With PBEsol, we obtain for a (10-11) slab of Y3SiN2 (P63/mmc, No. 194) a surface energy of 1.37 J/m2.
Calculations on Cs2WSe4 (Pnma, No. 62) with r²SCAN+rVV10 yield a bulk modulus of 16 GPa.
With r2SCAN, we obtain for Pd7Ga3 (C2/m, No. 12) a volume of 14.7 Å³/atom.
With r²SCAN+D4, we obtain for SbTe2 (P-3m1) an elongation of the equilibrium shape of 1, a flatness of the equilibrium shape of 1.16, a formation energy of a 5 nm particle of 0.012 eV per atom and a sphericity of the equilibrium shape of 0.95.
With r²SCAN+rVV10, we obtain for InCrO3 (R3c) a formation energy of -2.16 eV/atom.
Calculations on Pd2Si (Fm-3m, No. 225) with r2SCAN yield a volume of 15.3 Å³/atom. In experiments on Pd2Si (P-62m), the volume is 13.94 Å³/atom (diffraction).
Calculations on TaSb3O8 (Pc, No. 7) with G₀W₀@r²SCAN yield a calculated band gap by G0W0 of 4.07 eV.
With r²SCAN+rVV10, we obtain for Zr3WN6 (Cmc21, No. 36) a shear modulus of 84 GPa and a Young's modulus of 219 GPa.
Calculations on a (130) slab of V5SiC2 (Cmcm, No. 63) with r2SCAN yield a work function of 4.64 eV.
With r2SCAN, we obtain for ZrTi2O (Cmmm) a surface energy of the lowest termination of the easiest face of 1.96 J/m² and a work function of the lowest termination of the easiest face of 3.64 eV.
With r2SCAN, we obtain for Zn2SiO4 phase III a depth of the self-trapped hole's level of 1.86 eV and a hole self-trapping energy of 0.565 eV.
With r²SCAN+rVV10, we obtain for wurtzite HgTe (P63mc, No. 186) a magnetic moment of 0.00 μB/atom.
With r²SCAN with spin-orbit coupling, we obtain for Bi3AsTe3 (P21/m, No. 11) an inversion energy by r2SCAN (negative if inverted) of 0.26 eV.
Calculations on Cd2GeTe4 (I-4, No. 82) with r²SCAN+rVV10 yield a density of 5.84 g/cm³, an energy above competing phases of 5 meV/atom and a cohesive energy of 2.70 eV/atom.
Calculations on the (0001) surface of As3Te4 (R-3m) with r²SCAN+D4 yield a work function of 4.33 eV.
Calculations on Ti15ReN8 (Imm2, No. 44) with r2SCAN yield a density of 5.77 g/cm³, an energy above competing phases of 87 meV/atom, a cohesive energy of 6.22 eV/atom and a states at Fermi level of 0.49 per eV per atom.